First-principles data

Task: estimate the DFT-PBEsol result for the monoclinic iridium monosilicide(100) surface (P2<sub>1</sub>/c, monoclinic) (12.6 Å thick film).
Answer: WF 5.04 eV
Experiment gives IrSi (Pnma) a work function of 5.08 eV (photoemission in UHV).

Task: estimate the r²SCAN+rVV10 result for the (110) surface of Mg5Ni (P4/mmm) (8.8 Å film).
Answer: WF 3.82 eV